derived from a Pourbaix diagram (r2SCAN+rVV10, with tabulated energies of ions and oxides) gives MnSnO4 (P2/c) a highest energy above the Pourbaix hull per Mn atom at pH 0 for potentials from 1.23 to 1.8 V of 0.95 eV.